Calculated properties

GGA-PBEsol predicts that WCo5 in Cmmm, no. 65 (+2.4% biaxial strain in the (001) plane, other dimensions held) has a density of states within about 0.2 eV of the Fermi level of 1.242 states/eV per atom, a spin polarisation near the Fermi level of -36.60 %, a largest spin moment on one atom of 1.243 μB, an energy relative to the unstrained cell of 19.68 meV/atom and a mean in-plane stress, positive in tension of 11.62 GPa.
LC-ωPBE gives C10H8N2S2 in P21/c (at 1.5 GPa) a computed band gap of 8.3 eV.
GGA-PBEsol predicts that K2InGaTe4 in I-4 (I-4 order with 100% unlike pairs) has a volume of 37 Å³ per atom.
GGA-PBEsol gives Co2RuPd in P21/m, no. 11 a formation energy of 0.2 eV per atom.
r²SCAN predicts that Nb2AuAl3 in R-3m has a bulk modulus of 166 GPa.
GGA-PBEsol gives PbGe3SSe3 in Cm (-1.5% uniaxial strain along [010]) a volume of 23 Å³ per atom.
rMGGAC predicts that Hf2VS6 in R-3, no. 148 (+3% biaxial strain in the (0001) plane) has a largest spin moment on one atom of 1.135 μB.
r²SCAN gives Ag7Cu in I4/mmm, no. 139 a lowest optical phonon at the zone centre (negative if imaginary) of 78.71 cm⁻¹.
HSE gives NaBaHgSb in F-43m, no. 216 a computed band gap of 1.2 eV.
GGA-PBEsol gives cubic ScPb2TaO6 in Fm-3m a hole mass (harmonic mean over directions) of 0.453 m_e.
r²SCAN predicts that LuCu2Si in Cmcm has a density of states within about 0.2 eV of the Fermi level of 0.377 states/eV per atom.
RPA@r2SCAN gives Ca2ZnSn in Fm-3m, no. 225 (remark: doubtful: it includes the strain energy of another functional's geometry) a formation energy of -0.5 eV per atom.
HSE gives GaAl6Sb4As3 in R3m, no. 160 (-1.5% biaxial strain in the (0001) plane) a computed smallest direct gap of 1.100 eV, an energy relative to the unstrained cell of 5.418 meV/atom and a mean in-plane stress, positive in tension of -2.449 GPa.
LDA gives RuS4 in C2/c, no. 15 (remark: doubtful: it relaxed to a cell whose proportions differ from the given one's by over 8%) a density of states within about 0.4 eV of the Fermi level of 0.629 states/eV per atom.
GGA-PBEsol predicts that Mg3In2Pb3 in Immm has a volume of 25 Å³ per atom.
AM05 predicts that Sr2CdPd4Sb3 in P-4m2 (remark: doubtful) has a density of states within about 0.2 eV of the Fermi level of 0.416 states/eV per atom.
PET-OMAD-S (machine-learned potential) predicts that Ru4Nb3C6 in R-3m, no. 166 has a volume of 11 Å³ per atom.
LDA gives H3PO4 in Cm, no. 8 a volume of 8 Å³ per atom. In the lab, H3PO4 (P212121) shows a volume of 8.61 Å³/atom (295 K, diffraction).
mBJ gives NaLa2TlSe4 in P2/m, no. 10 a computed smallest direct gap of 1.971 eV.
rVV10 gives C7H8Se in P21 a density of 1.694 g/cm³, a mean distance to the nearest neighbour of 1.162 Å, a lattice constant a of 5.527 Å, a lattice constant b of 4.887 Å, a lattice constant c of 12.53 Å and a β of the conventional cell of 97.61 °.
r²SCAN predicts that Cr2Co3Cu in P4/mmm, no. 123 has a density of states within about 0.2 eV of the Fermi level of 0.754 states/eV per atom, a spin polarisation near the Fermi level of 8.53 % and a largest spin moment on one atom of 1.591 μB.
r²SCAN predicts that Ir2PtNi in P4/mmm, no. 123 has a volume of 14 Å³ per atom.
r²SCAN gives BeHgGe2As4 in I-42m, no. 121 a volume of 22 Å³ per atom.
r2SCAN+D3(BJ) gives TaW2S6 in Cm, no. 8 a lattice constant a of 12.27 Å, a lattice constant b of 3.230 Å, a lattice constant c of 9.616 Å, a density of 7.477 g/cm³, a mean distance to the nearest neighbour of 2.411 Å and a β of the conventional cell of 120.3 °.
r²SCAN predicts that Sc3Ru2Pt in P4/mmm, no. 123 has a volume of 17 Å³ per atom.
PBE0 gives CsIF in I4/mmm, no. 139 a computed band gap of 3.6 eV.
HSE predicts that Ca2CdO3 in C2/c, no. 15 has a formation energy of -2.4 eV per atom.
GGA-PBEsol gives ordered Hg0.25Cd0.75S0.875Se0.125 in P3m1, no. 156 (remark: doubtful: the gap is so narrow that the bands may be inverted) an electron effective mass of 0.06 electron masses.
r²SCAN predicts that Hf5TaNbC3 in P3m1, no. 156 has a volume of 16 Å³ per atom.
LDA predicts that bcc Ar (at 4 GPa) has a computed smallest direct gap of 8.540 eV. As measured, Ar (solid, Fm-3m) at ambient pressure has a band gap of 14.16 eV.
M05 predicts that Sb4Ta2O11 in P-1, no. 2 has a computed band gap of 4.7 eV.
r²SCAN gives Mg2Cd5Te7 in R3m, no. 160 (+2.25% biaxial strain in the (0001) plane) a hole mass (harmonic mean over directions) of 0.296 m_e, an energy relative to the unstrained cell of 7.320 meV/atom and a mean in-plane stress, positive in tension of 1.540 GPa.